Computed values

BaAg$_{2}$MnS$_{4}$ [I222], shear strain of +1.5% between the [001] and [100] directions by DFT-PBEsol → DOS within ~0.2 eV of E$_{F}$ 0.372 states/eV per atom, near-E$_{F}$ spin polarization 86.34 %, largest local spin magnetic moment μ$_{spin}$ 2.852 Bohr magnetons, strain energy 0.145 meV/atom, shearing stress 0.144 GPa
LaFeSi3 [I4mm], -4.5% uniaxial strain along [110], other dimensions held by DFT-PBEsol → DOS within ~0.2 eV of E$_{F}$ 0.435 states/eV per atom, strain energy 25.77 meV/atom, tension-positive uniaxial stress -11.53 GPa
MgScPd$_{2}$ [Cmmm] by DFT-r2SCAN → DOS within ~0.2 eV of E$_{F}$ 0.492 states/eV per atom
Cd$_{3}$PbS$_{4}$ [Pm-3m] by MS1 → DOS within ~0.2 eV of E$_{F}$ 0.110 states/eV per atom
MoCr$_{3}$Al$_{2}$C$_{2}$ [P3m1], -0.5% equibiaxial strain in (10-10) by r²SCAN+SOC → DOS within ~0.2 eV of E$_{F}$ 0.662 states/eV per atom
UCu$_{2}$Si$_{2}$ [I4/mmm] by TASK → DOS within ~0.2 eV of E$_{F}$ 0.644 states/eV per atom, near-E$_{F}$ spin polarization 72.75 %, largest local spin magnetic moment μ$_{spin}$ 2.382 Bohr magnetons; vs experiment: ordered moment 2 μB (for U, neutron powder diffraction)
Mn2CoPtNi2 [P4mm] by DFT-r2SCAN → DOS within ~0.2 eV of E$_{F}$ 0.670 states/eV per atom, near-E$_{F}$ spin polarization -61.02 %, largest local spin magnetic moment μ$_{spin}$ 3.742 Bohr magnetons
Hf$_{2}$InTe$_{4}$ [P2/m], uniaxial strain ∥ [010]: +2% by SCAN+rVV10 → DOS within ~0.2 eV of E$_{F}$ 0.408 states/eV per atom
Ru7Co [Fm-3m] by DFT-r2SCAN → DOS within ~0.2 eV of E$_{F}$ 1.019 states/eV per atom, C$_{11}$ 518.4 GPa, C$_{12}$ 228.2 GPa
WRh$_{2}$Al [P4/mmm] by vdW-DF-cx → DOS within ~0.2 eV of E$_{F}$ 0.311 states/eV per atom, mean magnitude of the group velocity on the Fermi surface 5.981 10⁵ m/s
Zr$_{2}$Ir$_{2}$Al$_{3}$Ga [Cm], +3% equibiaxial strain in (010) by DFT (LDA) → DOS within ~0.2 eV of E$_{F}$ 0.443 states/eV per atom
lanthanum diantimonide (LaSb$_{2}$) [Cmmm] by r²SCAN-L → DOS within ~0.2 eV of E$_{F}$ 0.525 states/eV per atom